First-principles data

RbHgTlCl6 [P312] by HSE12s -> computed minimum direct band gap 3.522 eV
Sr2LuAsO6 [C2/m], on the lattice of Sr2LuSbO6 by r2SCAN meta-GGA -> elastic-constant Debye temperature T_D 436.1 K
AuZn5 [P4/mmm] by PET-MAD-S 1.6 (machine-learned potential) -> lowest optical phonon frequency at Γ (imaginary shown as negative) 34.12 cm⁻¹
Cu2GeTe3 [Cm] by GGA-PBEsol -> average DOS within approximately ±0.4 eV of the Fermi level 0.408 states/eV per atom
PtSn4 [Ccce], +0.5% uniaxial strain along [100] by PET-OMat-S (machine-learned potential) -> strain energy per atom 0.119 meV/atom, longitudinal stress in uniaxial tension (+) or compression (−) 0.312 GPa
In6NSb2PAs2 [Cm], +2.4% biaxial strain in the (001) plane by r2SCAN meta-GGA -> average DOS within approximately ±0.4 eV of the Fermi level 0.113 states/eV per atom, strain energy per atom 8.248 meV/atom, average in-plane normal stress (+ tensile, − compressive) 1.985 GPa
V3Re4Si [Pmmm] by r2SCAN+rVV10 -> computed band gap E_g 0.00 eV
Y3Cu2Au [P4/mmm] by PET-OMat-S (machine-learned potential) -> elastic tensor component C44 34.68 GPa, ν_H 0.317, longitudinal acoustic velocity (polycrystalline average) 3.889 km s⁻¹, polycrystalline transverse sound velocity 2.013 km s⁻¹, elastic-constant Debye temperature T_D 240.3 K
BiSb3S3Te3 [Pm] by HSE06+D3(BJ) -> computed minimum direct band gap 0.628 eV
ThSnSe3 [P21/m] by GGA-PBEsol -> bulk modulus 48 GPa
CuIn3As2Se2 [P-4m2] by PBEsol+D3(BJ) (remark: doubtful: it includes the strain energy of another functional's geometry) -> formation energy per atom -0.22 eV/atom
InScN2 [P-3m1], on the lattice of GaScN2 by r2SCAN+rVV10 -> mean NN distance 2.072 angstrom, average distance from the In site to its 5 nearest neighbors 2.137 angstrom
CaCu4As2 [P42/mnm], on the lattice of CaCu4P2 by r2SCAN meta-GGA -> average DOS within approximately ±0.4 eV of the Fermi level 0.194 states/eV per atom
c-BN, -2% biaxial strain in the (111) plane by GGA-PBEsol -> ε_s 6.7; vs expt.: unstrained BN (zincblende, F-43m): static permittivity 7.1
Pt10CuNi [P2/m] by PET-OMat-S (machine-learned potential) -> lowest optical phonon frequency at Γ (imaginary shown as negative) 10.63 cm⁻¹
PdTe5 [C2/m], -1% biaxial strain in the (001) plane by rSCAN -> average DOS within approximately ±0.2 eV of the Fermi level 0.161 states/eV per atom
Rb2KRuF6 [Fm-3m] by r2SCAN meta-GGA (remark: doubtful: the average over energy may be far from the value at the Fermi level itself, and can even change the other way) -> average DOS within approximately ±0.2 eV of the Fermi level 0.816 states/eV per atom
Ba2YNbO6 [Fm-3m] by HSE06@PBE -> computed band gap E_g 4.88 eV; vs expt.: band gap 3.8 eV (powder, diffuse reflectance)
Ru3Te4 [R-3m], on the lattice of Pt3Te4 by rev-vdW-DF2 -> average DOS within approximately ±0.2 eV of the Fermi level 0.880 states/eV per atom
He [Im-3m], at 1.5 GPa by HSE06+D3 -> crystal density 0.660 g cm⁻³
Ni3N [P6322] by HSE06 hybrid DFT -> computed band gap E_g 0.00 eV
PbZrO3 [R-3], +1% uniaxial strain along [0001] by r2SCAN meta-GGA -> average electron effective mass 0.97 m0
WMo5N3 [P3m1], +1% biaxial strain in the (0001) plane by r2SCAN meta-GGA -> average DOS within approximately ±0.2 eV of the Fermi level 0.545 states/eV per atom, strain energy per atom 4.106 meV/atom, average in-plane normal stress (+ tensile, − compressive) 5.553 GPa
RbNaGeF6 [P312] by r2SCAN meta-GGA -> average volume per atom 17.1 Å³ per atom
Nb7Ni [I4/mmm] by MACE-MPA-0 (machine-learned potential) -> lowest optical phonon frequency at Γ (imaginary shown as negative) 96.40 cm⁻¹
Cd2PtSn [Cmc21], +1% uniaxial strain along [001] by optB88-vdW -> average DOS within approximately ±0.2 eV of the Fermi level 0.347 states/eV per atom
MgCdZnSe2S [P1] by HSE06 hybrid DFT -> computed band gap E_g 2.55 eV
ZnRh7 [Fm-3m] by HSE12 -> longitudinal acoustic velocity (polycrystalline average) 6.150 km s⁻¹, polycrystalline transverse sound velocity 3.413 km s⁻¹, elastic-constant Debye temperature T_D 476.4 K
HfIr5Cd4 [P4/mmm] by OFR2 -> computed band gap E_g 0.00 eV
Nb2Sn3SSe9 [P3m1] by SG4 -> average DOS within approximately ±0.4 eV of the Fermi level 0.303 states/eV per atom
HfNbS3Te [P3m1] by rev-vdW-DF2 (remark: doubtful) -> average DOS within approximately ±0.2 eV of the Fermi level 0.586 states/eV per atom
Rh3Ni3Ru2Al8 [P4/mmm], -0.5% biaxial strain in the (001) plane by r2SCAN+SOC -> average DOS within approximately ±0.4 eV of the Fermi level 0.327 states/eV per atom, strain energy per atom 0.647 meV/atom, average in-plane normal stress (+ tensile, − compressive) -1.734 GPa